First-principles data

formula, space group, case, method, theoretical bandgap [eV], expt.
orthorhombic Pd2Ni, Immm, "(001) surface, 12.2 Å thick", HISS, 0.00, -
orthorhombic La2Al4SnSi3, Amm2, -, r2SCAN, 0.00, -
monoclinic Hf2TiCrC4, C2/m, "(010) surface, 7.8 Å thick", HSE06, 0.00, -
Na2Li2ZrS4, C2/m, -, HSE06, 2.27, -
orthorhombic SrBiCuS2Te, Cmcm, -, MN15, 2.74, -
CrB-type vanadium monoboride, -, -, LDA (VWN), 0.00, "band gap = 0 eV (metallic, no gap)"
triclinic Al2Te5, P-1, -, r2SCAN0, 2.26, -
cubic IrAsTe, P213, -, PBEsol, 0.72, -
tetragonal HfAuIn, I4/mmm, "(110) surface, 7.2 Å thick", HSE06, 0.00, -
trigonal BaOsCoO6, P312, -, HSE06, 1.68, -
orthorhombic Sc2BiS, Pmmn, -, HSE06, 0.00, -
monoclinic GaAl4P4As, Cm, "(010) surface, 7.8 Å thick", r2SCAN, 1.66, -
hexagonal PtTe, P63/mmc, "(10-10) surface, 3.7 Å thick", PBEsol, 0.00, "bulk PtTe (R-3m): band gap = 0 eV (a metal, no gap)"
perovskite calcium metaplumbate, -, "(001) surface, 11.3 Å thick", HSE06, 1.69, -
rhombohedral CaZrP2, R3m, "(11-20) surface, 3.8 Å thick", LDA, 0.57, -
tetragonal Ti2Co2In, P4/mbm, "(101) surface, 10.7 Å thick", HSE06, 0.00, -
orthorhombic CaLaNiCu, Amm2, "(110) surface, 7.1 Å thick", r2SCAN, 0.00, -
orthorhombic Ti2NbGe6, C222, "(001) surface, 13.5 Å thick", HSEsol, 0.00, -
cubic antiperovskite Na3SeH, -, -, HSE06, 3.82, -
ScAgW2O8, I-4m2, -, HSE06, 3.10, -
orthorhombic Zr3AlO, Cmcm, -, HSE06, 0.00, -
orthorhombic Hf3Ti2C2N3, Imm2, "(010) surface, 4.5 Å thick", HSE06, 0.00, -
Mg2Zn3Al2, -, "film with its surfaces parallel to the (010) planes, ~10 Å thick, indexed on the ordered crystal's axes, outermost Mg replaced by Hg", HISS, 0.00, -
rhombohedral ScZrP2, R-3m, "(11-20) surface, 5.5 Å thick", PBEsol, 0.00, -
tetragonal Ta4GaB, P4/mcc, -, r2SCAN, 0.00, -
rhombohedral CdGaAsS, R3m, "(11-20) surface, 16.2 Å thick", HSE06, 1.87, -
RbLiSe, P4/nmm, "(100) surface, 20.5 Å film", vdW-DF-C09, 2.28, -
rhombohedral LiLa2TaO6, R-3, "(11-20) surface, 5.7 Å thick", HSE06, 4.99, -
In3Ga2P5, Imm2, -, HSEsol, 1.60, -
HfCrRuAl, F-43m, "(110) surface, 6.6 Å film", HSE06, 0.00, -
orthorhombic SrCrO4 (strontium chromate), Imma, -, DD-PBE0, 5.51, "SrCrO4 (P21/c): band gap = 2.44 eV (powder, UV-visible diffuse reflectance)"
tetragonal CaCo2SiP, I4mm, -, v2-sregTM, 0.00, -